First-principles data

Sr2CuInO3S (space group P4/nmm) by r²SCAN → gap slope with pressure 99.0 meV/GPa, calculated gap slope with log volume -9.09 eV, calculated least direct gap slope with log volume -9.09 eV, hydrostatic bulk modulus 91.8 GPa
Sr5CaS6 (space group C2/m) by r²SCAN+rVV10 → gap slope with pressure -37.6 meV/GPa, calculated gap slope with log volume 2.09 eV, calculated least direct gap slope with log volume 1.55 eV, hydrostatic bulk modulus 55.5 GPa
EuMnOS (space group P63mc) by r²SCAN → gap slope with pressure -11.0 meV/GPa, calculated gap slope with log volume 0.73 eV, calculated least direct gap slope with log volume 0.61 eV, log moment slope with log volume 0.16, hydrostatic bulk modulus 66.4 GPa
NaAuI6 (space group P-1) by r²SCAN+rVV10 → gap slope with pressure -43.3 meV/GPa, calculated gap slope with log volume 0.30 eV, calculated least direct gap slope with log volume -0.37 eV, hydrostatic bulk modulus 7.0 GPa
Cu4TiTe4 (space group I-42m) by r²SCAN → gap slope with pressure -21.1 meV/GPa, calculated gap slope with log volume 1.20 eV, calculated least direct gap slope with log volume -0.27 eV, hydrostatic bulk modulus 56.9 GPa
C15H9N3O2 (space group P-1) by r²SCAN+rVV10 → gap slope with pressure -93.4 meV/GPa, calculated gap slope with log volume 1.25 eV, calculated least direct gap slope with log volume 1.18 eV, hydrostatic bulk modulus 13.4 GPa
SrLaAgTe3 (space group P2_1/m) by r²SCAN+rVV10 → gap slope with pressure -48.3 meV/GPa, calculated gap slope with log volume 1.76 eV, calculated least direct gap slope with log volume 1.52 eV, hydrostatic bulk modulus 36.4 GPa
BaSbO3 (space group R-3) by r²SCAN → gap slope with pressure -2.8 meV/GPa, calculated gap slope with log volume 0.38 eV, calculated least direct gap slope with log volume 0.00 eV, hydrostatic bulk modulus 136 GPa
CaV2O6 (space group Pmn21) by r²SCAN → gap slope with pressure -52.0 meV/GPa, calculated gap slope with log volume 1.56 eV, calculated least direct gap slope with log volume -0.05 eV, hydrostatic bulk modulus 30.0 GPa [experiment: CaV2O6 (C2/m): bulk modulus = 49.1 GPa (powder, high-pressure synchrotron X-ray diffraction)]
K7Ta(SO4)6 (space group R-3) by r²SCAN → gap slope with pressure -19.8 meV/GPa, calculated gap slope with log volume 0.54 eV, calculated least direct gap slope with log volume 0.56 eV, hydrostatic bulk modulus 27.0 GPa
Bi3InSe6 (space group R3m) by r²SCAN+rVV10 → gap slope with pressure -126 meV/GPa, calculated gap slope with log volume 3.86 eV, calculated least direct gap slope with log volume 3.86 eV, hydrostatic bulk modulus 30.6 GPa
strontium pyroniobate (space group C2/m) by r²SCAN → gap slope with pressure 18.6 meV/GPa, calculated gap slope with log volume -1.49 eV, calculated least direct gap slope with log volume -1.98 eV, hydrostatic bulk modulus 80.3 GPa
BaAuSeF (space group Cmme) by r²SCAN → gap slope with pressure -17.6 meV/GPa, calculated gap slope with log volume 0.87 eV, calculated least direct gap slope with log volume 0.77 eV, hydrostatic bulk modulus 49.3 GPa
MgMnTi(PO4)3 (space group Cc) by r²SCAN+U → gap slope with pressure 0.8 meV/GPa, calculated gap slope with log volume -0.10 eV, calculated least direct gap slope with log volume -0.08 eV, log moment slope with log volume 0.15, hydrostatic bulk modulus 131 GPa
Sn4O(PO4)2 (space group P21/c) by r²SCAN → gap slope with pressure -173 meV/GPa, calculated gap slope with log volume 2.96 eV, calculated least direct gap slope with log volume 3.11 eV, hydrostatic bulk modulus 17.1 GPa
pyrite-type MgTe2 (space group Pa-3) by r²SCAN+rVV10 → gap slope with pressure -50.3 meV/GPa, calculated gap slope with log volume 2.19 eV, calculated least direct gap slope with log volume 2.06 eV, hydrostatic bulk modulus 43.6 GPa